NaScNb2O6 in P4/mmm by DFT-PBE => formation energy from the elements -2.46 eV/atom
Sn3S5Se in Cm, no. 8 by PBE+D3(BJ) => min. Sn–1NN distance 2.564 angstrom, distance from Sn to its farthest first-shell neighbor 2.701 angstrom
La4InSnGe4 in P4/m, no. 83 by DFT-PBE => compression modulus 59 GPa
ZrTiNbN3 in Imm2, no. 44, under biaxial strain of -0.8% in the (001) plane by DFT-r2SCAN => DOS near EF (about ±0.2 eV) 0.379 states/eV per atom
Ni3AuCu2Sn2 in Pm, no. 6, under biaxial strain of -1.2% in the (001) plane by DFT-PBEsol => calculated VBM–CBM gap 0.00 eV
SnGe in P63/mmc by DFT-PBE => atomic volume 25.1 Å^3/atom
BP, two-dimensional crystal by r2SCAN+rVV10 => VBM depth below vacuum 5.27 eV
Bi2Sb2Se3Te3 in Pm, no. 6, under biaxial strain of -1% in the (001) plane by DFT-HSE06 => calculated lowest direct band-gap energy E_dir 0.497 eV
PtNiGeSi in Pm, +1% biaxial strain in the (010) plane by PET-OMat-S (machine-learned potential) => strain energy Es 1.322 meV/atom, half-trace of the in-plane stress tensor (compression negative) 1.451 GPa
CdGeNBi in P3m1, no. 156, under 2 GPa pressure by DFT-PBE => DOS near EF (about ±0.2 eV) 0.171 states/eV per atom
AuCuSn2 in P-3m1, +1.5% uniaxial strain along [0001] by DFT-PBEsol => atomic volume 20.4 Å^3/atom
anduoite (RuAs2), -0.75% [010] uniaxial strain by HSE06+D3(BJ)-ATM => calculated VBM–CBM gap 0.96 eV; vs expt.: unstrained RuAs2 (Pnnm): band gap = 0.69 eV (powder, temperature-dependent resistivity)
2H-WSe2 in P6_3/mmc, no. 194 by PBEsol0 => calculated lowest direct band-gap energy E_dir 2.855 eV; vs expt.: smallest direct gap = 1.71 eV (2H, 77 K, A exciton transition energy, exciton binding not added)
V2S3Se, two-dimensional crystal, isotropic in-plane strain of +4% by DFT-PBEsol (remark: doubtful) => work function φ 5.76 eV
In5GaAs6 in Cm, no. 8, under biaxial strain of +2.4% in the (001) plane by DFT-r2SCAN => distance from In to its farthest first-shell neighbor 2.704 angstrom, ε⊥ (normal to the (001) plane) -1.308 %
GaB3N2As2 in Pmm2, at 4 GPa by DFT-HSE06 => calculated lowest direct band-gap energy E_dir 1.456 eV
In2AlAs3 in I-4m2, no. 119 by DFT-PBE (remark: doubtful: the gap is so narrow that the bands may be crossed or inverted) => calculated VBM–CBM gap 0.10 eV
HfGe4SiN8 in C2/m, -2.25% uniaxial strain along [001], other dimensions held by DFT-PBEsol => nearest-neighbor distance averaged over all atoms 1.915 angstrom, min. N–1NN distance 1.846 angstrom, distance from N to its farthest first-shell neighbor 2.102 angstrom
TiVO4 in Cmmm, no. 65, (010) biaxial strain, ε∥ = +1%, ε⊥ = 0 by PBEsol+U => highest spin moment of any atom 1.037 μ_B
CaMg2Bi2 in P-3m1, -4.5% uniaxial strain along [11-20], other dimensions held by B3LYP => calculated lowest direct band-gap energy E_dir 1.899 eV
zinc-blende CdS in F-43m, no. 216 by GW (G0W0@LDA) => calculated lowest direct band-gap energy E_dir 2.007 eV; vs expt.: band gap = 2.48 eV (cubic)
AgCu3O2 in Cmce, no. 64, -1% [100] uniaxial strain by DFT-PBEsol => strain energy Es 0.166 meV/atom, uniaxial stress (tension positive) -0.341 GPa
matlockite-type BaFCl in P4/nmm, no. 129, +1% [110] uniaxial strain by PET-OMAD-S (machine-learned potential) => strain energy Es 0.331 meV/atom, uniaxial stress (tension positive) 0.475 GPa
CsKH6SnO6 in R3, +2% biaxial strain in the (0001) plane by MACE-MPA-0 (machine-learned potential) => strain energy Es 0.364 meV/atom, half-trace of the in-plane stress tensor (compression negative) 0.230 GPa